Calculated properties

DFT-r2SCAN predicts that SrPdAs (P6_3/mmc, hexagonal) has an average DOS within approximately ±0.2 eV of the Fermi level of 0.644 states/eV per atom.

HISS predicts that Ga4AlAs3N2 (C2, monoclinic) (pressure: 8 GPa) has a calculated minimum direct band gap of 2.025 eV.

HISS gives ScGe (scandium monogermanide) (Cmcm, orthorhombic) a lowest optical phonon frequency at Γ (imaginary shown as negative) of 119.3 cm⁻¹.

DFT-r2SCAN gives SrAu2O2 (I4_1/amd, tetragonal) an effective mass of electrons of 0.15 m_e.

SevenNet-0 (machine-learned potential) gives Ta5Rh2 (I4/mmm) a lowest optical phonon frequency at Γ (imaginary shown as negative) of 51.97 cm⁻¹.

DFT (LDA) predicts that NiAlP (F-43m, cubic) has a formation energy per atom of -0.62 eV/atom.

r²SCAN+D3(BJ) gives MgCd2Cl6 (C2/m) a calculated VBM–CBM gap of 4.46 eV.

PET-OMAD-S (machine-learned potential) predicts that ordered KI0.5Br1.5 (C2/m, monoclinic) has a formation energy per atom of -1.31 eV/atom.

MACE-MPA-0 (machine-learned potential) gives Rb6Cl2IBr3 (C2, monoclinic) an arithmetic mean of the Voigt and Reuss shear moduli of 6.34 GPa, a Hill Young's modulus E_H of 16.21 GPa, a largest normal-mode wavenumber at the simulation cell's Brillouin-zone center of 111.7 cm⁻¹, an enthalpy of mixing ΔH_mix from the Immm end members Rb3ClBr2 and Rb3ClI2 of 2.348 meV per atom, an isotropic Poisson ratio (VRH) of 0.278 and an isotropic aggregate V_P of 2.572 km s⁻¹.

rVV10 gives ZrHfS3Te (P3m1, trigonal) an average DOS within approximately ±0.2 eV of the Fermi level of 0.261 states/eV per atom.

As measured, CuGaS2 (I-42d) has a highest zone-centre phonon of 372 cm⁻¹ (chalcopyrite, Raman spectroscopy). DFT-PBEsol predicts that chalcopyrite copper gallium sulfide (remark: without LO-TO splitting) has an ω_max(Γ) of 356 cm⁻¹.

DFT-HSE06 predicts that BaPdZnAl (R3m, rhombohedral) has a B_0 of 49 GPa.

mTASK predicts that InGaBP3 (P3m1, trigonal) has a reciprocal of the direction-averaged inverse hole effective mass of 0.270 m_e.

DFT-r2SCAN predicts that KLiPdCl6 (P312, trigonal) (biaxially strained by -2.4% in the (11-20) plane, cell otherwise fixed) has an avg. NN distance r_NN of 2.424 angstrom, a minimum distance from Cl to its nearest neighbors of 2.327 angstrom and a longest Cl bond length in the first coordination shell of 2.507 angstrom.

DFT-HSE06 gives ScRhAu2 (P4/mmm, tetragonal) (ε_[110] = +1.5%, uniaxial) an average DOS within approximately ±0.2 eV of the Fermi level of 0.117 states/eV per atom, a strain energy E_s of 1.092 meV per atom and a uniaxial normal stress (compression negative) of 1.317 GPa.

MACE-MPA-0 (machine-learned potential) gives AgCuZnGeTe4 (I-4, tetragonal) (under biaxial strain of +0.75% in the (001) plane) a strain energy E_s of 0.408 meV per atom and an average in-plane stress (tensile positive) of 0.292 GPa.

BEEF-vdW gives BaYSe2F (P4/mmm) (-3% biaxial strain in the (001) plane) a volume per atom of 26.5 Å³ per atom.

SevenNet-0 (machine-learned potential) predicts that Ca2MgNSb (P4/mmm, tetragonal) has an arithmetic mean of the Voigt and Reuss shear moduli of 35.22 GPa, a Hill Young's modulus E_H of 90.36 GPa, a second-order elastic constant C11 of 107.1 GPa, a second-order elastic constant C12 of 36.00 GPa, a second-order elastic constant C13 of 52.51 GPa and a second-order elastic constant C33 of 138.5 GPa.

DFT-PBEsol predicts that CaAgInSi2 (I-4m2, tetragonal) has a calculated VBM–CBM gap of 0.00 eV.

DFT-r2SCAN gives LaNiCuGa (R3m, rhombohedral) a length of lattice vector a of 4.219 angstrom, a c lattice constant of 14.72 angstrom, a D_calc of 7.265 g/cm³, an avg. NN distance r_NN of 2.552 angstrom, a minimum distance from Ga to its nearest neighbors of 2.443 angstrom and a longest Ga bond length in the first coordination shell of 2.512 angstrom.

PET-MAD-S 1.6 (machine-learned potential) predicts that BaZnSi3 (I-4m2, tetragonal) has a volume per atom of 20.3 Å³ per atom.

DFT-HSE06 gives NbTiZnIn (P4mm, tetragonal) (in the HfTiZnIn lattice) an average DOS within approximately ±0.2 eV of the Fermi level of 0.500 states/eV per atom and a Fermi velocity averaged over the Fermi surface of 4.010 10⁵ m/s.

DFT-r2SCAN gives NbWRuC (P-6m2, hexagonal) a formation energy per atom of -0.19 eV/atom.

M05-2X predicts that HgZn3S2Te2 (R3m) has a calculated VBM–CBM gap of 2.41 eV.